Calculated properties

Q: What does r2SCAN give for trigonal HgMg₅Se₄Te₂ (P3m1) (remark: without LO-TO splitting)?
A: The maximum zone-center phonon frequency (no LO-TO splitting) is 321 cm^-1.

Q: What does PBEsol give for orthorhombic Pd₆Sc₂ZrMg₃ (Immm)?
A: The near-Fermi-level density of states (DOS, window half-width ≈ 0.4 eV) is 0.600 states/eV per atom, the arithmetic mean of the Voigt and Reuss shear moduli is 36.27 GPa, the E_VRH is 98.78 GPa, the Poisson's ratio (Voigt–Reuss–Hill average) is 0.362, the longitudinal wave speed c_L in a polycrystal is 4.758 km/s and the transverse acoustic velocity v_T in polycrystalline form is 2.214 km/s.

Experiment gives Zn2PN3 (Cmc21) a = 9.418, b = 5.44, c = 4.948 Å (powder X-ray diffraction, on the paper's own axes).
Q: What does r2SCAN give for wurtzite-derived Zn₂PN₃ (ε_[100] = +1%, uniaxial)?
A: The lattice constant a is 9.422 angstrom, the cell parameter along the b axis is 5.430 angstrom, the lattice parameter c is 4.922 angstrom, the ρ_calc is 5.374 g cm⁻³, the average nearest-neighbor distance ⟨d_NN⟩ is 1.758 angstrom and the smallest first-neighbour distance of phosphorus is 1.615 angstrom.

Q: What does PBEsol give for orthorhombic In₅PAs₃Sb (Imm2)?
A: The B_0 is 54 GPa.